Computed values

1. TiAgF6 in #2, neutral oxygen interstitial, 32-atom supercell: r²SCAN net μ_spin per cell 4 μB, maximum local spin moment 0.646 μB
2. Rb2ReFCl5 in #107, neutral rhenium vacancy, 36-atom supercell: r²SCAN maximum change in position of a host atom 0.867 Å
3. Sr5Bi2O2 in #123: LDA CBM effective mass 0.14 mₑ
4. MnPdS2 in #166, (11-20)-oriented surface, 9.3 Å thick layer: PBEsol electronic density of states near the Fermi level (within about 0.2 eV) 0.540 states/eV per atom, degree of spin polarisation around EF -20.55 %, maximum local spin moment 2.318 μB
5. Sc2Br2Cl in #12, neutral bromine vacancy (3-fold site), 30-atom supercell: r2SCAN+D3(BJ) calculated largest gap near EF 0.699 eV, calculated HOMO-LUMO energy gap ΔEHL 0.699 eV
6. CaMnAsH in #129, neutral calcium vacancy, 32-atom supercell: r²SCAN average displacement of first-nearest-neighbor atoms away from the defect site 0.239 Å, maximum change in position of a host atom 0.241 Å
7. Sn4S6SeTe in P3m1, Sb substituting for Sn (site 4 of 4), 1 in 16: rVV10 substitution energy E_sub 0.81 eV
8. Mg2SiO4 in #164, magnesium-site platinum (site 2 of 2), 25% Pt doping: vdW-DF2 calculated HOMO-LUMO energy gap ΔEHL 0.680 eV
9. V2WSi6 in #21, neutral tungsten vacancy, 36-atom supercell: HSE06 electronic density of states near the Fermi level (within about 0.4 eV) 0.292 states/eV per atom
10. NaInGe in #216, sodium-site cadmium, substitution level 1/8: LDA (remark: doubtful: it includes the strain energy of another functional's geometry) substitution energy E_sub 1.09 eV
11. Nb2O3 in R-3, (0001) surface, 9.6 Å film: PET-OMat-S (machine-learned potential) surface formation energy 1.64 J/m2
12. YGaF6 in #225, (0 0 1)-oriented surface, 12.2 Å thick layer: HSE06 surface formation energy 0.69 J/m2
13. AgCo3IrAl3 in P4mm: PBEsol electronic density of states near the Fermi level (within about 0.4 eV) 0.899 states/eV per atom, degree of spin polarisation around EF -38.38 %, maximum local spin moment 1.623 μB
14. TlCuSe in #129, neutral selenium vacancy, 24-atom supercell: HSE06 calculated largest gap near EF 0.599 eV, calculated HOMO-LUMO energy gap ΔEHL 0.599 eV [lab value: TlCuSe (P4/nmm): band gap = 0.56 eV (polycrystal, doped, Arrhenius fit of Hall carrier density)]
15. Sn2GeSi11 in #8, neutral silicon vacancy (site 3 of 11), 42-atom cell, μi = μi(pure element): r²SCAN (remark: doubtful: it includes the strain energy of another functional's geometry) formation enthalpy 1.95 eV
16. MgIr2O6 in P42/mnm, neutral Mg vacancy, 36-atom cell: MS0 electronic density of states near the Fermi level (within about 0.4 eV) 0.478 states/eV per atom
17. CsAsH2 in #8, (0 1 0)-oriented surface, 14.8 Å thick layer: r²SCAN ionisation energy 3.47 eV
18. IrN2 in #14, nitrogen-site beryllium (site 1 of 2), substitution level 1/24: PBEsol calculated HOMO-LUMO energy gap ΔEHL 0.000 eV
19. Ni8Ga2Sb in #12, (0 0 1)-oriented surface, 10.9 Å thick layer: PBEsol electronic density of states near the Fermi level (within about 0.2 eV) 0.909 states/eV per atom
20. Ba5Al6 in P-6m2, neutral Al-on-Ba antisite (14-fold site), 33-atom cell, Al-rich: PBEsol formation enthalpy 1.15 eV
21. CdSn5O6 in #6, two-dimensional (2D) nanosheet, number of layers: 1: r2SCAN+D3(BJ) formation energy -1.22 eV atom⁻¹
22. V6AlN in R-3: r²SCAN electronic density of states near the Fermi level (within about 0.4 eV) 0.890 states/eV per atom
23. Ti5Ge2Si in #69, neutral germanium vacancy, 32-atom cell, μi = μi(pure element): HSE06 (remark: doubtful: it includes the strain energy of another functional's geometry) formation enthalpy 3.07 eV
24. CaAl2O4 in #11, oxygen-site carbon (site 3 of 4), 6.25% C doping: EV93 calculated HOMO-LUMO energy gap ΔEHL 1.214 eV